compound, space group, case, measured, functional, remark, result
LuCsO₂, "P2₁/m, monoclinic", -, LuCsO2 (phase not stated): density = 7.8 g/cm³, r²SCAN+rVV10, -, D_calc 7.19 g cm⁻³; cohesive energy per atom 5.67 eV/atom
B2 AgSc, -, (110) facet, -, PBE, -, WF 3.60 eV
Sc₂O₂S, "P6₃/mmc, hexagonal", -, "formation enthalpy = -1828 kJ/mol (hexagonal, 298 K)", r2SCAN, -, E_f -3.34 eV/atom
BaBr2·2H2O, P4/nmm, -, -, r2SCAN, -, mean atomic volume 17.2 Å³/atom
SrLaH5, P4/mmm, -, -, r2SCAN, -, D_calc 4.10 g cm⁻³; formation energy with respect to competing phases 57 meV/atom; cohesive energy per atom 3.11 eV/atom; DOS(E_F) 0.02 per eV per atom
PtV₃, "Pm3̄m, cubic", -, -, PBE, -, magnetization M 0.00 μB per atom
ordered MgTe₀.₂₅S₀.₇₅, "P6̄m2, hexagonal", -, -, r²SCAN+rVV10, -, magnetization M 0.00 μB per atom
Sn₂Pt₂La, "P4/nmm, tetragonal", -, -, r2SCAN, -, magnetization M 0.00 μB per atom
Ru₂AcB₂, "Fddd, orthorhombic", -, -, PBE, -, E_f -0.45 eV/atom
"Si: silicon with 1 B and 1 Si added, structure 6df081", -, -, -, our DFT code (PBEsol), -, energy change from the start 0.22 eV
cubic CaF₂, -, -, volume = 13.59 Å³/atom (diffraction), r2SCAN, -, mean atomic volume 13.4 Å³/atom
Ca₄P₆N₁₂S, "I4̄3m, cubic", -, -, r2SCAN, -, theoretical electronic band gap 4.70 eV
Nb₂Ba₅O₁₀, "Cmc2₁, orthorhombic", -, -, r2SCAN, -, E_f -3.09 eV/atom
"35% CdTe-alloyed ZnTe:P (N_P = 10^20.2 cm⁻³, T_growth = 1000 °C, anion share = 0.25)", -, -, -, VASP (PBEsol), -, log10 p (cm^-3) 20.20; log₁₀ of the charge carried by compensating defects in e per cm³ 16.85; log₁₀ of the solubility C_sol in cm⁻³ 20.12; chemical potential excess over saturation 0.0450 eV
cubic perovskite CaCsCl₃, -, -, -, r2SCAN, -, clamped-ion permittivity ε_∞ computed with the r2SCAN functional 2.66
Rh₂Sb, "Pnma, orthorhombic", (100) facet, -, RPBE, -, adsorption energy of CO calculated with the RPBE functional -1.87 eV
PtEr, "Cmcm, orthorhombic", (110) facet, -, r2SCAN, -, γ_surf 1.46 J/m²
YbCs₂Cl₄, "I4/mmm, tetragonal", (114) facet, -, r²SCAN+rVV10, may be polar, γ_surf 0.44 J/m²
Pd5Pb4, P-3m1, -, -, r²SCAN+rVV10, -, theoretical electronic band gap 0.00 eV
HF in the presence of trifluoroacetic acid (TFA) at 230 °C and 1000 Pa, -, -, -, B3LYP-D3(BJ) saddle energies with OrbMol vibrations in Eyring rates, "the pressure is the additive's, beside 1,000 Pa of HF", branching fraction of the additive-assisted channel in nitride etching 0.89; common logarithm of the nitride etching rate in nanometres per minute -2.07; decimal logarithm of the selectivity in favour of nitride 4.06
PtSi₅₃, "R3m, rhombohedral", -, -, r2SCAN, -, magnetization M 0.00 μB per atom
Cd in AlN, -, -, -, VASP (PBE+U), -, "level position in the gap, E_t − E_VBM 1.086 eV; capture barrier for holes 0.351 eV; log10 hole capture coefficient -8.21 cm³/s; DLTS peak temp. 547 K"
MAX-phase GaTi₂C, -, -, -, r2SCAN, -, mean atomic volume 13.6 Å³/atom
CuNiSb₂, "Pnnm, orthorhombic", (010) facet, -, RPBE, -, RPBE ΔE_ads(*C) 4.19 eV; adsorption energy of CH₃ calculated with the RPBE functional 1.09 eV; DFT-RPBE adsorption energy of atomic carbon minus that of CH₃ 3.09 eV
InNi₆Sb, "P4/mmm, tetragonal", H interstitial (Hᵢ), -, r2SCAN, -, binding energy of an extra hydrogen atom to the host lattice 0.63 eV; excess volume of the cell with one added H atom over the pristine cell 0.9 Å^3; change in total magnetic moment of the cell on adding one H atom -1.88 μ_B
ZrSeS, P2/m, (001) surface, -, r²SCAN+rVV10, -, γ_surf 0.35 J/m²
PdRhMg₂, "Pmma, orthorhombic", -, -, r2SCAN, -, mean atomic volume 15.1 Å³/atom
Ga₂MgO₄, "R3m, rhombohedral", -, -, r2SCAN, -, mean atomic volume 10.3 Å³/atom
ZrNiH, Cmcm, "(021) surface, no spin", -, r²SCAN+rVV10, -, γ_surf 1.97 J/m²
Ga₂YBa, "Pmmn, orthorhombic", -, -, PBE, -, E_f -0.49 eV/atom
Cu₃Na₃Se₂S, "Cmcm, orthorhombic", -, -, r²SCAN+rVV10, -, mean atomic volume 18.8 Å³/atom
Hf₁₀ScN₁₂, "C2/m, monoclinic", -, -, r2SCAN, -, mean atomic volume 11.9 Å³/atom